Simulation summary

VPbGe (space group P3₁12, no. 151)
functional: r2SCAN
net magnetic moment μ: 0.33 Bohr magnetons per atom

Ba2SrI6 (space group P-62m), -0.8% uniaxial strain along [11-20]
functional: vdW-DF-cx
cell volume per atom: 39.0 Å³ per atom

Ag3PS4 (space group I-42m), -3% biaxial strain in the (001) plane
functional: SCAN+rVV10
cell volume per atom: 20.8 Å³ per atom
measured: unstrained Ag3PS4 (Pmn21): volume 21.32 Å³/atom (diffraction)

SnGe₄S₂Te₃ (space group Cm, no. 8)
functional: SevenNet-l3i5 (machine-learned potential)
G_VRH: 12.47 GPa
E_Hill: 32.74 GPa
Poisson's ratio (Voigt–Reuss–Hill average): 0.313
longitudinal sound velocity vl (polycrystalline): 2.930 km s⁻¹
S-wave velocity of the polycrystalline material: 1.528 km s⁻¹
elastic Debye temperature θD: 170.5 K

Al₃BN₃Sb (space group Amm2, no. 38)
functional: OFR2
theoretical VBM–CBM gap: 0.00 eV

Au₄In₃Sn₃Sb₂ (space group R3m, no. 160), ε_biax = +0.5% in the (0001) plane
functional: PET-OMAD-S (machine-learned potential)
cell volume per atom: 24.6 Å³ per atom

Ta₅MoCo₄ (space group P4/mmm, no. 123)
functional: MACE-MPA-0 (machine-learned potential)
cell volume per atom: 14.8 Å³ per atom

Ga2In5As2Sb5 (space group R3m)
functional: PET-OMat-S (machine-learned potential)
incompressibility: 41 GPa

LaYSc2O6 (space group P4/mmm)
functional: MACE-MPA-0 (machine-learned potential)
ΔHf: -3.35 eV/atom

UH₂O₄ (space group Cmce, no. 64), ε_biax = +2% in the (100) plane
functional: HSE06
remark: doubtful
electron band mass: 4.01 m0

VFePdNi (space group P2/m, no. 10)
functional: r2SCAN
remark: doubtful
Poisson's ratio (Voigt–Reuss–Hill average): 0.271
longitudinal sound velocity vl (polycrystalline): 5.617 km s⁻¹
S-wave velocity of the polycrystalline material: 3.146 km s⁻¹
elastic Debye temperature θD: 445.1 K

Y3RuSn3Ge2 (space group P-62m)
functional: optB88-vdW
density of states within about 0.2 eV of the Fermi energy: 0.552 states/eV per atom